First-principles data

| Formula | Symmetry | System | Theory | Result | experiment |
|---|---|---|---|---|---|
| 1T-TiS2 | P-3m1 | - | r²SCAN+D3(BJ) | unit-cell parameter a 3.403 angstrom; lattice parameter c 5.698 angstrom; ρ 3.254 g/cm³; mean NN distance 2.415 angstrom; shortest Ti nearest-neighbour distance 2.415 angstrom; longest center-to-vertex distance in the Ti coordination polyhedron 2.415 angstrom | a = 3.4, c = 5.69 Å (CdI2 type), density 3.27 g/cm³ (C6) |
| GeSe₂O₆ | P2₁/c, monoclinic | - | r²SCAN | unit-cell parameter a 5.068 angstrom; lattice parameter b 6.879 angstrom; lattice parameter c 8.831 angstrom; ρ 4.255 g/cm³; mean NN distance 1.734 angstrom; angle between the a and c axes of the conventional cell 124.1 degrees | density 4.336 g/cm³ (α, monoclinic, single crystal, X-ray density from lattice parameters) |
| CaAg₃Ga₂ | Cmmm, orthorhombic | biaxial ε∥ = -1%, (001) plane | r²SCAN | unit-cell parameter a 5.248 angstrom; lattice parameter b 9.653 angstrom; lattice parameter c 4.548 angstrom; ρ 7.252 g/cm³; mean NN distance 2.760 angstrom; shortest Ag nearest-neighbour distance 2.721 angstrom | - |
| Ru₂NiAl₃ | P4/mmm, tetragonal | - | PBEsol | unit-cell parameter a 2.970 angstrom; lattice parameter c 8.678 angstrom; ρ 7.416 g/cm³; mean NN distance 2.538 angstrom; mean bond length at the Al site for 14-fold coordination 2.719 angstrom | - |
| HfPd₆Zn | P4/mmm, tetragonal | biaxial ε∥ = +1.5%, (001) plane | r²SCAN | unit-cell parameter a 4.004 angstrom; lattice parameter c 7.634 angstrom; ρ 11.97 g/cm³; mean NN distance 2.754 angstrom; shortest Hf nearest-neighbour distance 2.790 angstrom; longest center-to-vertex distance in the Hf coordination polyhedron 2.831 angstrom | - |
| ZrRhP | F4̄3m, cubic | - | r²SCAN | unit-cell parameter a 5.960 angstrom; ρ 7.062 g/cm³; mean NN distance 2.581 angstrom; mean bond length at the P site for 4-fold coordination 2.581 angstrom | - |
| Pt₃Se₄Te₂ | P3m1, trigonal | uniaxial [112̄0] strain of +1.6% | r²SCAN+D3(BJ) | unit-cell parameter a 3.852 angstrom; lattice parameter c 15.21 angstrom; ρ 9.726 g/cm³; mean NN distance 2.570 angstrom; shortest Se nearest-neighbour distance 2.536 angstrom; longest center-to-vertex distance in the Se coordination polyhedron 2.579 angstrom | - |
| BaSrMgMoO6 | F-43m | at 5 GPa | r²SCAN | unit-cell parameter a 7.914 angstrom; ρ 5.912 g/cm³; mean NN distance 2.101 angstrom; shortest Mo nearest-neighbour distance 1.910 angstrom; longest center-to-vertex distance in the Mo coordination polyhedron 1.910 angstrom; ΔV/V0 -3.273 % | - |
| Zn₂STe | C2, monoclinic | - | r²SCAN | unit-cell parameter a 5.772 angstrom; lattice parameter b 5.769 angstrom; lattice parameter c 5.728 angstrom; ρ 5.057 g/cm³; mean NN distance 2.445 angstrom; mean bond length at the Te site for 4-fold coordination 2.600 angstrom | - |
| B20 nickel monosilicide | P2₁3, cubic | uniaxial [111] strain of -1.2% | r²SCAN | unit-cell parameter a 4.459 angstrom; ρ 6.500 g/cm³; mean NN distance 2.332 angstrom; shortest Si nearest-neighbour distance 2.317 angstrom; longest center-to-vertex distance in the Si coordination polyhedron 2.422 angstrom; mean ε_trans 0.414 % | unstrained NiSi (B31 (MnP type), Pnma): density 5.86 g/cm³ |
| Zn4S2SeTe | Pm | -0.8% uniaxial strain along [100] | r²SCAN | unit-cell parameter a 6.485 angstrom; lattice parameter b 3.995 angstrom; lattice parameter c 6.907 angstrom; ρ 4.939 g/cm³; mean NN distance 2.386 angstrom; shortest Te nearest-neighbour distance 2.574 angstrom | - |
| Mg₃BN₃ (magnesium boronitride) | P6₃/mmc, hexagonal | at 12 GPa | HSE06 | unit-cell parameter a 3.417 angstrom; lattice parameter c 15.62 angstrom; ρ 2.644 g/cm³; mean NN distance 1.698 angstrom; shortest Mg nearest-neighbour distance 1.973 angstrom; longest center-to-vertex distance in the Mg coordination polyhedron 2.061 angstrom | Mg3BN3 (P63/mmc) at ambient pressure: a = 3.545, c = 16.035 Å (diffraction); Mg3BN3 (hexagonal, Mg3BN3(I), low-pressure phase, P63/mmc): density 2.39 g/cm³ |